Simulation summary

ZnAl2SiN4 (Pmn2_1), (110) slab | DFT (r2SCAN) | surface energy 2.10 J/m2
CrRhF6 (R-3), start: r²SCAN | spin-polarised G0W0 from r²SCAN (with r²SCAN+U's spin-orbit coupling added) | QP gap Eg (G0W0/r2SCAN, with spin-orbit interaction) 3.88 eV | CBM exchange splitting Δex (G₀W₀/r²SCAN + SOC) 0.20 eV | onset of unoccupied d states measured from the conduction band bottom (G0W0+SOC, r2SCAN starting point) 0.00 eV
NbO(PO4) (Pna2_1) | DFT (r2SCAN) | V/N 16.2 Å³ per atom [experiment: NbO(PO4) (P4/n): volume = 11.97 Å³/atom (298 K, diffraction)]
Li2BiSbSe2S2 (R-3m) | optB88-vdW | V/N 22.5 Å³ per atom
V6RhGa (Pm-3), spin-orbit: if heavy | r²SCAN with the coupling to phonons | linear specific heat coefficient γel (r2SCAN, incl. any SOC correction) 30.01 mJ/(mol K²)
ZnAl3SiN5 (P1), temperature: 300, grain: 20 | DFT (r2SCAN) | lattice thermal conductivity along [001] at 300 K obtained by solving the BTE with r2SCAN force constants 62.60 W/m·K
NaAlF4 (Cmcm) | DFT (r2SCAN) | heat of formation -3.63 eV atom⁻¹
Cs3TaNb2O6F6 (Pc) | DFT (r2SCAN) | heat of formation -3.16 eV atom⁻¹
spinel CdAl2O4, start: r²SCAN, carriers: electrons | G0W0 from r²SCAN, with spin-orbit coupling where it matters, at 300 K | m*_DOS (electrons, G0W0) 0.33 m_0
Mg3SeS2 (Cc) | hybrid DFT (HSE06) | calculated Eg^dir 4.07 eV | calculated band gap including spin-orbit coupling 4.01 eV | volumetric mass density 2.51 g cm⁻³ | decomposition energy ΔEd (compound minus competing phases) 21 meV/atom
RuPt5 (P4/mmm), (103) slab | DFT (r2SCAN) | WF 5.57 eV
Cu2AuTaTe4 (P-42m), temperature: 600, bands: hse06, carriers: electrons, doping: 19 | perturbation theory (r²SCAN) | optical dielectric constant (AMSET input) 8.8
CsNa2Sn2Cl7 (Fmm2) | DFT (r2SCAN) | heat of formation -1.66 eV atom⁻¹
CdAl4As4S (R3m) | DFT (r2SCAN) | magnetic moment per atom 0.00 Bohr magnetons per atom
CaMg2P2 (P-3m1), (01-11) surface | DFT (r2SCAN) | IP 3.99 eV
Tl2AlTa2VO10 (Pna2_1) | hybrid DFT (HSE06) | calculated bandgap energy 3.56 eV
LaIrSi3 (I4mm) | DFT (r2SCAN) | volumetric mass density 7.60 g cm⁻³ | decomposition energy ΔEd (compound minus competing phases) -60 meV/atom | E_coh 5.91 eV atom⁻¹ | N(EF) 0.31 per eV per atom
BeBPS (Pmm2) | hybrid DFT (HSE06) | calculated bandgap energy 1.22 eV
Li4Ag2Te3 (P-3m1), (0001) surface | r²SCAN+D4 | IP 3.55 eV
CoAl5(BO3)6 (P-3) | DFT (r2SCAN) | bulk modulus B 229 GPa
In2AlS4 (Fd-3m) | r²SCAN, for the best-conducting or the mean polarisation | lowest plasmon energy ħω_p (highest-conductivity or averaged polarization) 1.66 eV
Na2BiSbSe4 (P2_1/c) | r²SCAN, of the electrons alone, at long wavelengths | refractive index n 3.050 | n_max − n_min 0.891
Co6C9Te8 (P-3m1), (0001) surface | DFT (r2SCAN) | surface energy 0.04 J/m2
ZnBe2O3 (Cmc2_1), temperature: 300 | Boltzmann equation in PET-MAD, on a structure that the potential relaxed and DFT didn't | off-diagonal share of the lattice thermal conductivity at 300 K in an MLIP-based BTE calculation 1.35 % | relative contribution of four-phonon processes to the scattering of heat-carrying modes at 300 K, from the Boltzmann transport equation with a machine-learned potential 3.6 % | Λ at κ_cum/κL = 0.5 (MLP-based phonon BTE, 300 K) 158.5 nm | BTE-calculated a-axis lattice thermal conductivity κL at T = 300 K using a machine learning potential (MLP) 25.03 W/m·K | κL along b at 300 K (BTE, MLIP) 30.30 W/m·K | lattice contribution to the c-axis thermal conductivity at 300 K from Boltzmann transport theory with a machine learning potential (MLP) 29.76 W/m·K